DFT results

compound	space group	system	theory	atomic volume [Å³ per atom]	measured
La3Sb2Se	P-3m1	-	r2SCAN meta-GGA	33.0	-
MgMoSe4	C2/c, monoclinic	+1.5% biaxial strain in the (010) plane	r2SCAN+rVV10	24.8	-
ZrPt2S2Se4	Cm, monoclinic	-	optB88-vdW	22.4	-
Al5BN6	P31m, trigonal	-	r2SCAN meta-GGA	9.6	-
Zr2Rh3Si	R-3m, rhombohedral	-	PET-OMat-S (machine-learned potential)	16.1	-
MgCuPtZn3	Amm2, orthorhombic	-	r2SCAN+SOC	15.4	-
Y6Al2O	Fm-3m	-	SevenNet-l3i5 (machine-learned potential)	24.3	-
In4AsP3	Pm-3m, cubic	-	DFT (PBEsol)	20.9	-
Pb4SSe2Te	P4/mmm, tetragonal	+0.5% biaxial strain in the (001) plane	DFT (PBEsol)	29.3	-
La3Zn2Ga	P4/mmm	-0.75% biaxial strain in the (100) plane	BLYP	28.2	-
Sn3Ge3Se2Te4	Cm, monoclinic	-	rVV10	30.1	-
Nb3ZrTi2N6	P4/mmm, tetragonal	-	DFT (PBEsol)	10.4	-
Cu3Au-type Pt3Sn	-	-	rev-vdW-DF2	16.8	volume 16.00 Å³/atom (diffraction)
TaPd2P2	P-3m1, trigonal	-	MS-B86bl	15.6	-
Hg3Ga3Te2SeI3	P31m, trigonal	-	rVV10	33.4	-
Nb3As	Pm-3n, cubic	-	HSE06 hybrid DFT	16.6	Nb3As (P42/n): volume 17.22 Å³/atom (diffraction)
MgHf3N4	Pm-3m, cubic	-	WC	11.2	-
Cs2GeCl4Br2	I4/mmm, tetragonal	-	MS-PBEl	37.1	-
LiIn3P2Se2	P-4m2	-	OFR2	25.5	-
Mg2Hg2SSe3	P3m1, trigonal	-2% biaxial strain in the (10-10) plane	r2SCAN meta-GGA	26.5	-
Ba2IrZnN	P4/mmm, tetragonal	-	DFT (PBEsol)	24.4	-
Cd3HgTe4	P-43m, cubic	-	r2SCAN+D3(BJ)	34.7	-
Ti3MnFe2	P4/mmm, tetragonal	-	r2SCAN meta-GGA	12.9	-
Au4Si	I-42m	-4.5% uniaxial strain along [110]	DFT-LDA	17.1	-